First-principles data

gamma-copper monobromide [F$\bar{4}$3m] / GGA-PBEsol / lattice constant a 5.611 Å / density 5.393 g/cm³ / mean distance to the nearest neighbour 2.430 Å; vs lab value: a = 5.69 Å (zinc blende, 300 K, X-ray diffraction), density 5.06 g/cm³ (sphalerite)
SnInAu$_{4}$ [C2] / GGA-PBE (remark: doubtful: this method may have relaxed the cell to another structure than the given one) / formation energy -0.07 eV/atom
ordered CsBr$_{0.5}$I$_{0.5}$ [P4/mmm] / GGA-PBE (remark: doubtful) / hole mass (harmonic mean over directions) 1.305 m_e
sodium ferrite [R$\bar{3}$m], [0001] axis strained by +1.6%, remaining dimensions unchanged / DFT-LDA / net magnetic moment 0.25 μB/atom
manganese monoselenide [R$\bar{3}$m] / vdW-DF / net magnetic moment 0.00 μB/atom
AlP$_{3}$N$_{4}$ [Imm2] / PBE+D3(BJ) / density of states within about 0.2 eV of the Fermi level 0.231 states/eV per atom
hexagonal close-packed elemental magnesium / PET-MAD-S 1.6 (machine-learned potential) (remark: without LO-TO splitting) / highest zone-center phonon frequency 257 cm-1; vs lab value: highest zone-centre phonon 7.23 THz (hcp, 290 K, Γ3+ mode, from force-constant fit to measured phonon data)
zirconium chloride [P2/c], at 6 gigapascals / PBE+D2 / mean electron effective mass 1.25 m_e
GeGa$_{2}$Te$_{4}$ [R$\bar{3}$m], +2.4% biaxial strain in (0001), no Poisson relaxation / r2SCAN+rVV10 / density of states within about 0.2 eV of the Fermi level 0.338 states/eV per atom
ReMoS$_{6}$ [P4/m] / GGA-PBEsol / density of states within about 0.2 eV of the Fermi level 0.362 states/eV per atom / shear modulus (Hill average) 56.48 GPa / Young's modulus (Hill average) 147.3 GPa / elastic constant C11 271.3 GPa / elastic constant C12 61.06 GPa / elastic constant C13 41.08 GPa
lithium copper vanadate [Imma], biaxially strained by -4.5% in the (010) plane / DFT-LDA (remark: doubtful: the cell isn't fully relaxed) / net magnetic moment 0.00 μB/atom; vs lab value: unstrained LiCuVO4 (Imma): saturation moment per atom 0.1643 μB (single crystal, in a saturating field, along c, 1.3 K, pulsed-field magnetisation)
ordered GaP$_{0.25}$As$_{0.75}$ [R3m], [0001] axis strained uniaxially by -1.5% / GGA-PBE / lattice constant a 4.032 Å / lattice constant c 38.80 Å / density 4.875 g/cm³ / mean distance to the nearest neighbour 2.437 Å / shortest distance from As to its first shell of neighbours 2.462 Å / longest distance from As to its first shell of neighbours 2.468 Å